Simulation summary

Compound & Symmetry & System & Method & Remark & Result & measured \\
\hline
GaAlNP & P3m1 & -3% uniaxial strain along [11-20] & DFT-PBE & - & strain energy per atom 5.536 meV/atom; uniaxial stress (+ tensile, − compressive) -4.063 GPa & - \\
SnMoS$_{2}$Se$_{2}$ & P3m1 & - & PBE+D3(BJ) & - & lattice constant a 3.432 angstrom; c-axis length 12.21 angstrom; calculated density 5.822 g/cc; average nearest-neighbour interatomic distance 2.554 angstrom; shortest Sn nearest-neighbour distance 2.567 angstrom; maximum first-shell bond length around tin 2.691 angstrom & - \\
GeSi3 & P3m1 & +0.8% uniaxial strain along [0001] & DFT-PBE & - & calculated band gap E$_{g}$ 0.4 eV & - \\
Ba$_{2}$TiSnO$_{6}$ & P4/mmm & - & DFT-PBEsol & - & V/N 13 Å³/atom & - \\
InSb$_{3}$Se$_{3}$Te$_{3}$ & R3m & - & PBE+D3(BJ) & - & E$_{form}$ -0.2 eV atom⁻¹ & - \\
rock-salt lithium bromide & - & +3.6% shear strain between [001] and [110] & DFT-r2SCAN & without LO-TO splitting & maximum zone-center phonon frequency (no LO-TO splitting) 160 cm-1 & LiBr (Fm-3m): highest zone-centre phonon 170 cm⁻¹ (film, far-infrared transmission) \\
Al$_{2}$PAs & P-4m2 & +1.2% biaxial strain in the (001) plane & DFT-PBE & - & strain energy per atom 2.255 meV/atom; mean in-plane stress σ$_{∥}$ (positive = tensile) 1.355 GPa & - \\
GaAlP$_{2}$ & R3m & +3% uniaxial strain along [1-100] & GLLB-SC & doubtful & CBM effective mass 0.32 m_0 & - \\
La$_{2}$YScO$_{6}$ & Amm2 & at 15 GPa & DFT-HSE06 & - & calculated minimum direct energy gap 5.151 eV & - \\
tin(II) oxide (SnO) & - & 2D sheet, +0.5% uniaxial strain along a shortest lattice vector & DFT-r2SCAN & - & VBM depth below vacuum 5.8 eV & - \\
monoclinic WO3 & P21/c & +4.5% biaxial strain in the (001) plane & DFT-PBE & - & maximum first-shell bond length around oxygen 2.175 angstrom; (001) out-of-plane strain -4.760 % & - \\
Hg$_{2}$Zn$_{6}$S$_{7}$Se & P3m1 & -1% biaxial strain in the (11-20) plane & DFT-PBE & - & lattice constant a 3.933 angstrom; c-axis length 25.89 angstrom; calculated density 5.201 g/cc; average nearest-neighbour interatomic distance 2.376 angstrom; shortest S nearest-neighbour distance 2.332 angstrom; maximum first-shell bond length around sulfur 2.542 angstrom & - \\
strontium zinc tungstate (Sr$_{2}$ZnWO$_{6}$) & P2$_{1}$/c & +0.75% biaxial strain in the (001) plane & DFT-PBE & - & strain energy per atom 0.669 meV/atom; mean in-plane stress σ$_{∥}$ (positive = tensile) 1.202 GPa & - \\
LiTe$_{2}$O$_{6}$ & Fd-3m & - & DFT-PBE & - & E$_{form}$ -0.9 eV atom⁻¹ & - \\
Cu$_{2}$AsCl & P3m1 & - & MACE-MPA-0 (machine-learned potential) & - & V/N 18 Å³/atom & - \\
LuGaO$_{3}$ & P3m1 & -3.6% biaxial strain in the (0001) plane, other dimensions held & DFT-PBEsol & doubtful & mean in-plane stress σ$_{∥}$ (positive = tensile) -18.02 GPa & - \\
Si5NbC3N3 & P3m1 & - & DFT-PBE & - & E$_{form}$ 0.0 eV atom⁻¹ & - \\
SmLaRh$_{2}$Pt$_{2}$ & Imm2 & -1.5% biaxial strain in the (001) plane & DFT-PBEsol & - & net spin moment 0.9 μB/atom & - \\
Al$_{2}$SbAs & R3m & -0.8% biaxial strain in the (0001) plane & PET-OMat-S (machine-learned potential) & - & V/N 27 Å³/atom & - \\
wurtzite MgTe & P63mc & - & DFT-PBE & - & m$_{h}$* (harmonic average over directions) 0.456 m_0 & - \\
In$_{2}$SeS & Pm & Pm order with 61% unlike pairs & r²SCAN+rVV10 & doubtful: it includes the strain energy of another functional's geometry & E$_{form}$ -0.7 eV atom⁻¹ & - \\
AgC$_{12}$ & - & 2D sheet & DFT (LDA) & - & WF 4.5 eV & - \\
3C-SiC & F-43m & +2.4% uniaxial strain along [001], other dimensions held & GFN1-xTB (tight binding) & - & lowest optical phonon frequency at Γ (imaginary shown as negative) 660.5 cm-1 & - \\
cubic HfO2 & Fm-3m & - & DFT-PBE & - & shear modulus (VRH average) 113.0 GPa; Young's modulus E in the Hill approximation 295.0 GPa; structural energy difference relative to the Pca21 form 61.69 meV/atom; ν$_{H}$ 0.305; longitudinal wave velocity of the polycrystalline aggregate 6.132 km/s & HfO2 (P21/c): shear modulus 109.2 GPa (powder, sonic resonance at room temperature), Young's modulus 283.6 GPa (powder, sonic resonance at room temperature); HfO2 (phase not stated): Poisson's ratio 0.25 (bulk value) \\